HfN3W2 (No. 11) by DFT-LDA → volume per atom 10 Å3/atom
Al3O2SSc9 (No. 164) by HSE → volume per atom 18 Å3/atom
Al2SbP (I-42d), at 0.5 GPa by PET-OMat-S+D3(BJ) (machine-learned potential) → volume per atom 25 Å3/atom
PbRuO3 (Pnma), at 8 GPa by PET-OMat-S (machine-learned potential) → volume per atom 12 Å3/atom
Nb3NiO8 (Cm) by r2SCAN+rVV10 → volume per atom 13 Å3/atom
Sr4WSnO8 (P4/mmm), +4.5% uniaxial strain along [100] by GGA-PBEsol → volume per atom 15 Å3/atom
SrCdYTaO6 (F-43m) by SCAN+rVV10 → volume per atom 14 Å3/atom
SrPd2In (Pmma), -2% biaxial strain in the (001) plane by GGA-PBEsol → volume per atom 22 Å3/atom
MgPd4Pt4 (No. 139) by PET-OMat-S (machine-learned potential) → volume per atom 15 Å3/atom
Co3MnPt2 (No. 12), under uniaxial strain of +0.75% in the [010] direction by GGA-PBEsol → volume per atom 12 Å3/atom
F6SrV (No. 166) by GGA-PBEsol → volume per atom 13 Å3/atom
GeO3Ti (No. 99) by AM05 → volume per atom 13 Å3/atom
Co4Ag3Al (Cm), no spin by GGA-PBEsol → volume per atom 13 Å3/atom
cyclohexasulfur (elemental sulfur), -1.5% (11-20) biaxial strain by HSE06+D3 → volume per atom 25 Å3/atom; vs experiment: unstrained S (R-3): volume 24.10 Å³/atom (diffraction)
Au3NaTe4Ti (No. 215) by rMS-RPBEl → volume per atom 30 Å3/atom
InNa4ScTe8Y2 (No. 12) by GGA-PBEsol → volume per atom 30 Å3/atom
Al3In3Rh2 (No. 26), under 4 GPa by PET-OMat-S (machine-learned potential) → volume per atom 18 Å3/atom
Ge3S4Sn (No. 47), under 1.5 GPa by SevenNet-l3i5 (machine-learned potential) → volume per atom 21 Å3/atom
AsCa3Hg2P3 (No. 8) by BEEF-vdW → volume per atom 24 Å3/atom
CoRu3Ti3W (No. 99) by DFT-LDA (remark: doubtful) → volume per atom 13 Å3/atom
V2Pt3S3Se7 (P3m1) by r2SCAN+D3(BJ) → volume per atom 20 Å3/atom
L12-ordered CrPt3 by HSE12s → volume per atom 15 Å3/atom; vs experiment: volume 14.52 Å³/atom (diffraction)
AgH4C2N3S2 (P21/c) by SevenNet-0+D3(BJ) (machine-learned potential) → volume per atom 12 Å3/atom; vs experiment: volume 14.31 Å³/atom (diffraction)
C8H12N4 (No. 2), under 1 GPa by HSE06+D3(BJ) → volume per atom 9 Å3/atom; vs experiment: C8H12N4 (P-1) at ambient pressure: volume 9.86 Å³/atom (183 K, diffraction)